{"formula": "Sr3Fe2O5", "sg": "Immm", "case": "at 6 GPa", "xc": "DFT-r2SCAN", "remark": "without LO-TO splitting", "highest-frequency Γ mode without LO–TO splitting [1/cm]": 562}
{"formula": "CaMgGe", "sg": "F-43m", "xc": "HLE17", "hole effective mass (harmonic mean over directions) [m0]": 1.202}
{"formula": "Ta₂Li₂SeS₃", "sg": "No. 156", "case": "-0.75% uniaxial deformation along [11̄00]", "xc": "mBJ", "computed Eg (direct) [eV]": 1.465}
{"formula": "LiAgNaSb", "sg": "No. 186", "case": "+1% (0001) biaxial strain, out-of-plane dimension fixed", "xc": "DFT-r2SCAN", "remark": "without LO-TO splitting", "highest-frequency Γ mode without LO–TO splitting [1/cm]": 313}
{"formula": "LaCoH6", "sg": "R-3m", "case": "-1% biaxial strain in the (0001) plane", "xc": "DFT-r2SCAN", "strain along the (0001) plane normal [%]": 0.639}
{"formula": "PbSnRh₁₀", "sg": "No. 12", "case": "+1% uniaxial deformation along [100]", "xc": "PET-OMat-S (machine-learned potential)", "strain energy per atom [meV/atom]": 0.894, "uniaxial stress σ (positive in tension) [GPa]": 1.867}
{"formula": "AlFe₄VSi₂", "sg": "No. 166", "xc": "SevenNet-l3i5 (machine-learned potential)", "shear modulus (VRH average) [GPa]": 70.14, "Young's modulus (Voigt–Reuss–Hill average) [GPa]": 194.4, "single-crystal elastic constant C11 [GPa]": 388.4, "single-crystal elastic constant C12 [GPa]": 225.3, "single-crystal elastic constant C13 [GPa]": 221.4, "single-crystal elastic constant C33 [GPa]": 444.7}
{"formula": "Mn3ZnS2Te2", "sg": "Pm", "case": "+2.4% shear strain between [001] and [010]", "xc": "DFT-HSE06", "largest atomic spin magnetic moment [μB]": 4.526, "strain energy per atom [meV/atom]": 0.582, "τ [GPa]": 0.292}
{"formula": "CdRbP", "sg": "No. 187", "xc": "DFT-HSE06", "computed Eg (direct) [eV]": 0.954}
{"formula": "Ga₂Ag₂GeO₆", "sg": "No. 12", "xc": "DFT-PBEsol", "formation energy from the elements [eV/atom]": -1.36}
{"formula": "ordered Sc₀.₅In₀.₅N", "sg": "No. 166", "case": "(0001) plane strained biaxially by +2.4%", "xc": "DFT-HSE06", "computed bandgap energy [eV]": 2.93}
{"formula": "SnPbSSe", "sg": "No. 10", "case": "-1.5% uniaxial deformation along [100]", "xc": "optB88-vdW", "volume per atom [Å³/atom]": 27.3}
{"formula": "SrCO3", "sg": "R3m", "case": "+2% uniaxial strain along [1-100]", "xc": "DFT-HSE06", "remark": "without LO-TO splitting", "highest-frequency Γ mode without LO–TO splitting [1/cm]": 1485, "observed": "unstrained SrCO3 (Pnma): highest zone-centre phonon = 1546 cm⁻¹ (298 K, Raman spectroscopy)"}
{"formula": "cubic perovskite CsYbCl3", "sg": "Pm-3m", "case": "+0.8% uniaxial strain along [110]", "xc": "DFT-HSE06", "computed Eg (direct) [eV]": 3.157}
{"formula": "MgHf4InN2", "sg": "P-6m2", "xc": "PET-MAD-S 1.6 (machine-learned potential)", "shear modulus (VRH average) [GPa]": 73.48, "Young's modulus (Voigt–Reuss–Hill average) [GPa]": 182.6, "single-crystal elastic constant C11 [GPa]": 235.5, "single-crystal elastic constant C12 [GPa]": 53.87, "single-crystal elastic constant C13 [GPa]": 67.98, "single-crystal elastic constant C33 [GPa]": 213.1}
{"formula": "PdK₂S₂", "sg": "No. 36", "xc": "DFT-r2SCAN", "remark": "without LO-TO splitting", "highest-frequency Γ mode without LO–TO splitting [1/cm]": 324}
{"formula": "WNbSiC₃", "sg": "No. 156", "xc": "rev-vdW-DF2", "minimum optical phonon frequency ω_min at the Γ point (imaginary modes negative) [1/cm]": 82.26}
{"formula": "NiCoLa₂S₆", "sg": "No. 148", "xc": "DFT-PBEsol", "bulk elastic modulus [GPa]": 107}
{"formula": "Al₂AgO₃Br", "sg": "No. 8", "xc": "HSE12", "average electron effective mass [m0]": 0.36}
{"formula": "Tl₂NaKI₄", "sg": "No. 10", "case": "uniaxial strain ∥ [100]: +3%, transverse dimensions constant", "xc": "DFT-r2SCAN", "remark": "without LO-TO splitting", "highest-frequency Γ mode without LO–TO splitting [1/cm]": 121}
{"formula": "SnAu₂Pd₂", "sg": "No. 139", "xc": "DFT-HSE06", "density of electronic states g(E) within roughly 0.2 eV on either side of the Fermi level [states/eV per atom]": 0.290}
{"formula": "AlCo₂Si₂", "sg": "No. 164", "case": "(0001) plane strained biaxially by +3%", "xc": "PET-OMat-S (machine-learned potential)", "strain energy per atom [meV/atom]": 20.60, "average in-plane stress (tensile positive) [GPa]": 8.242}
{"formula": "AlIr₂HfCa", "sg": "No. 119", "xc": "WC", "volume per atom [Å³/atom]": 19.7}
{"formula": "MgAg2SiS4", "sg": "I-42m", "case": "at 4 GPa", "xc": "DFT (LDA)", "remark": "without LO-TO splitting", "highest-frequency Γ mode without LO–TO splitting [1/cm]": 528}